Computed values

## monoclinic niobium diarsenide (space group C2/m, No. 12), (001) plane strained biaxially by -1.2%
DFT-r2SCAN results
cell volume per atom: 17.9 Å³/atom
measured: unstrained NbAs2 (C2/m): volume 18.01 Å³/atom (295 K, diffraction)

## Mn2FeGe3 (space group Cmmm)
DFT-r2SCAN results
Voigt-Reuss-Hill Poisson ratio ν_VRH: 0.223
vL (polycrystal): 5.716 km s⁻¹
S-wave velocity of the polycrystalline material: 3.414 km s⁻¹
θD from elastic constants: 457.7 K

## CaLaCu2Si4 (space group Amm2)
N12 results
cell volume per atom: 17.2 Å³/atom

## triclinic C9H9ClN2O2 (space group P-1, No. 2), (001) plane strained biaxially by +2.4%
r²SCAN+D3(BJ) results
cell volume per atom: 9.8 Å³/atom
measured: unstrained C9H9ClN2O2 (P-1): volume 10.20 Å³/atom (298 K, diffraction)

## KHBr2 (space group I4/mcm), +4.5% shear strain between [001] and [100]
optB88-vdW results
effective mass of electrons: 0.34 m₀

## Al5PtPd2 (space group I4/mmm)
DFT-r2SCAN results
B0: 154 GPa

## cubic NbSb (space group P213, No. 198)
DFT-PBEsol results
theoretical band gap: 0.00 eV

## monoclinic FeMnO3 (space group P21/m, No. 11), under an applied pressure of 8 GPa
DFT-PBEsol results
cell volume per atom: 9.6 Å³/atom

## CsKCuBrCl6 (space group P42/mmc)
DFT-r2SCAN results
effective mass of electrons: 0.35 m₀

## monoclinic Al2Mg2S6Zn (space group C2/m, No. 12)
BEEF-vdW results
hole eff. mass (directional harmonic avg.): 0.792 m₀

## Sc2Au (space group I4/mmm)
MS1 results
density of states within about 0.2 eV of the Fermi energy: 1.629 states/eV per atom
avg. Fermi velocity vF: 2.452 10⁵ m/s

## monoclinic Au6SnSr2 (space group C2/m, No. 12)
DFT-HSE06 results
theoretical band gap: 0.00 eV